{"compound": "NiSc3Zn2", "space_group": "P-3m1", "system": "on the lattice of Sc3PtZn2", "method": "PBEsol", "calculated energy gap [eV]": 0.00}
{"compound": "ferberite (FeO4W)", "space_group": "P2/c", "method": "PBEsol", "volume per atom [Å3/atom]": 10.8, "measured": "volume 11.26 Å³/atom (diffraction)"}
{"compound": "C18H10F6", "space_group": "P-1", "method": "DD-PBE0", "calculated direct band gap [eV]": 2.926}
{"compound": "C4N4NiZn", "space_group": "P4_2/mcm", "system": "at 3 GPa", "method": "HSE06", "change in cell volume [%]": -8.209}
{"compound": "AlFeMn2Ta2", "space_group": "Cmcm", "method": "HSE06", "remark": "doubtful: it includes the strain energy of another functional's geometry", "formation enthalpy [eV atom⁻¹]": 0.20}
{"compound": "Ni2Ru3", "space_group": "R-3m", "method": "MACE-MPA-0 (machine-learned potential)", "formation enthalpy [eV atom⁻¹]": 0.15}
{"compound": "Ba3Ge4", "space_group": "Immm", "method": "SCAN+rVV10", "remark": "doubtful: it includes the strain energy of another functional's geometry", "formation enthalpy [eV atom⁻¹]": -0.64}
{"compound": "BaO8Pb2Ta2", "space_group": "R3m", "method": "OFR2", "electron band mass [m_e]": 0.99}
{"compound": "MnRh2Zr", "space_group": "P4/mmm", "method": "MS-B86bl", "calculated energy gap [eV]": 0.00}
{"compound": "F4Si", "space_group": "C2/c", "method": "r²SCAN", "calculated direct band gap [eV]": 8.961}
{"compound": "alpha-MnMoO4-type CrVO4", "space_group": "C2/m", "method": "r2SCAN+rVV10", "calculated energy gap [eV]": 1.59, "measured": "CrVO4 (phase II): band gap 2.6 eV"}
{"compound": "CuNb", "space_group": "Pm-3m", "method": "MACE-MPA-0 (machine-learned potential)", "elastic constant C11 [GPa]": 103.1, "elastic constant C12 [GPa]": 172.9, "elastic constant C44 [GPa]": 93.52}
{"compound": "AsBi2Hf6", "space_group": "P-62m", "method": "r²SCAN", "elastic constant C33 [GPa]": 165.9, "elastic constant C44 [GPa]": 61.91, "Poisson's ratio (Voigt–Reuss–Hill average)": 0.325, "polycrystalline longitudinal sound velocity [km/s]": 3.665, "transverse elastic wave velocity in the polycrystal [km/s]": 1.865, "Debye temperature from elastic constants [K]": 223.1}
{"compound": "cubic CaO3V", "system": "on the lattice of SrVO3", "method": "PBEsol", "density of electronic states g(E) within roughly 0.2 eV on either side of the Fermi level [states/eV per atom]": 0.324}
{"compound": "AgAu2CuIn2", "space_group": "P3m1", "method": "PET-OMat-S (machine-learned potential)", "elastic constant C11 [GPa]": 98.34, "elastic constant C12 [GPa]": 96.03, "elastic constant C13 [GPa]": 62.86, "elastic constant C33 [GPa]": 134.2, "elastic constant C44 [GPa]": 2.80}
{"compound": "Cu2GaMn", "space_group": "P4/mmm", "method": "rSCAN", "remark": "not the ground state; doubtful: it includes the strain energy of another functional's geometry", "energy relative to the Fm-3m phase [meV atom⁻¹]": 46.30}